Simulation summary

Formula & Symmetry & System & Theory & Remark & Cell volume per atom [Å³/atom] & experimental value \\
\hline
WSn2S4Se2 & C2/m & - & rVV10 & - & 23.5 & - \\
Zr4RuAlC2 & P-6m2 & at 12 GPa & PBEsol & - & 15.0 & - \\
TaW3 & Immm & -3% biaxial strain in the (100) plane & PBEsol & - & 15.6 & - \\
ordered GaSe0.625S0.375 & P3m1 & +2% biaxial strain in the (0001) plane & rev-vdW-DF2 & - & 24.3 & - \\
NiPt3 & P4/mmm & - & OFR2 & not the ground state & 14.0 & - \\
MoNiAg2Al6 & Amm2 & -3% uniaxial strain along [100] & r2SCAN & - & 14.8 & - \\
KGaGeO4 & I-4 & - & PBEsol & - & 16.4 & - \\
Sr2Sc2O5 & P4/mmm & -2% uniaxial strain along [100] & rigid-ion Morse (force field) & - & 14.8 & - \\
Zr2S & P6_3/mmc & at 7.5 GPa & PBEsol & - & 18.7 & - \\
HgCoS2 & R-3m & - & MACE-MPA-0 (machine-learned potential) & doubtful: it relaxed to a cell whose proportions differ from the given one's by over 8% & 20.0 & - \\
PbZn7O8 & P3m1 & +1.5% biaxial strain in the (0001) plane & PET-OMAD-S (machine-learned potential) & - & 12.9 & - \\
Nb2Co2SiGe & P-4m2 & +1.2% uniaxial strain along [001] & MACE-MPA-0 (machine-learned potential) & - & 15.6 & - \\
HfZrNbSb & I4/mmm & - & PBEsol & - & 20.2 & - \\
TiMo2Mn & F-43m & - & vdW-DF3-opt1 & - & 14.1 & - \\
CO2 & Pbcn & at 3 GPa & LDA & - & 10.8 & CO2 (Pa-3) at ambient pressure: volume = 14.82 Å³/atom (150 K, diffraction) \\
V3SnO8 & P2 & - & r2SCAN & - & 10.3 & - \\
GeBr4 & C2/c & - & r2SCAN+D3(BJ) & - & 34.1 & GeBr4 (P21/c): volume = 34.68 Å³/atom (93 K, diffraction) \\
CdAsP & C2 & - & PET-OMAD-S (machine-learned potential) & - & 20.5 & - \\
MgGaAlSe2TeS & P1 & P1 order with 100% unlike pairs & PBEsol & - & 25.8 & - \\
ReW3S4Se4 & Imm2 & - & HSE06+D3(BJ) & - & 17.8 & - \\
MgHg3S3Te & P3m1 & - & r2SCAN & - & 27.5 & - \\
TaSiC2 & R3m & - & r2SCAN+rVV10 & - & 12.7 & - \\
C8H4N2S2 & P2_1/c & at 4.5 GPa & r2SCAN+D3(BJ) & - & 9.6 & C8H4N2S2 (P21/c) at ambient pressure: volume = 11.69 Å³/atom (153 K, diffraction) \\
Pb3Zn5S6Te2 & P3m1 & - & r2SCAN & - & 26.8 & - \\